Calculated properties

Within PBEsol, Y₃P₂ in #166 is found to have a computed band gap of 0.00 eV.
C4H8N10O8 in P-1 (-0.8% biaxial strain in the (010) plane) was studied in r2SCAN+D3(BJ), where its lattice constant a equals 5.720 Å, its lattice constant b equals 7.317 Å, its lattice constant c equals 8.116 Å, its density equals 1.914 g/cm³, its mean distance to the nearest neighbour equals 1.197 Å and its shortest distance from C to its first shell of neighbours equals 1.312 Å. Experimentally, C4H8N10O8 (P-1) has a = 5.769, b = 7.321, c = 8.406 Å (single crystal, 296 K, single-crystal X-ray diffraction, on the paper's own axes).
ZnGe₂O₅ in #15 was studied in GW (G0W0@r2SCAN), where its computed band gap equals 4.37 eV.
VTaGe in #139 was studied in HSE06, where its volume equals 16.0 Å³/atom.
rhombohedral dichromium triselenide in #148 (biaxially strained by -1% in the (0001) plane) was studied in SevenNet-l3i5 (machine-learned potential), where its volume equals 20.4 Å³/atom. Measurements on unstrained Cr2Se3 (R-3) find a volume of 19.49 Å³/atom (diffraction).
manganese diselenide (MnSe₂) in #166 (lattice fixed to that of MnS₂) was studied in r2SCAN+rVV10, where its density of states within about 0.2 eV of the Fermi level equals 0.398 states/eV per atom, its spin polarisation near the Fermi level equals 25.51 % and its largest spin moment on one atom equals 3.092 μB. In experiments on unstrained MnSe2 (pyrite, Pa-3), the ordered moment is 5 μB (for Mn).
ordered CdSe₀.₂Te₀.₈ in #119 was studied in r2SCAN, where its mean electron effective mass equals 0.09 m_e.
TiPdSi in #129 was studied in MS-PBEl, where its formation energy equals -0.47 eV/atom.